Formula, Space group, System, measured, Theory, Atomic volume [Å³/atom]
triclinic CaAlGa3O7, P1, -1% uniaxial strain along [010], -, CHGNet 0.3.0 (machine-learned potential), 14
tetragonal BaLaCuS4, I4mm, -, -, MACE-MPA-0 (machine-learned potential), 23
rhombohedral Hf2BSe, R3m, -, -, TM, 17
triclinic CaGe2O5, -, -, volume = 11.35 Å³/atom (diffraction), PET-OMat-S (machine-learned potential), 12
GaAlPSb, P-4m2, at 6 GPa, -, PET-MAD-S 1.6+D3(BJ) (machine-learned potential), 22
orthorhombic InAlTe3, Cmc2_1, -, -, LDA, 30
rhombohedral TiV2MoO6, R3, -2.4% biaxial strain in the (11-20) plane, -, PBEsol, 10
cubic InSbO4 (indium antimonate), F-43m, -, -, HSE06, 29
CaF2, P42/mnm, -, CaF2 (Fm-3m): volume = 13.59 Å³/atom (diffraction), MS-PBEl, 17
tetragonal Cu2NiCo, P4/mmm, -, -, HSE06, 12
monoclinic GaAlS2Se, Cm, -, -, r2SCAN, 23
tetragonal Ni2CuIn, P4/mmm, -, -, PBEsol, 13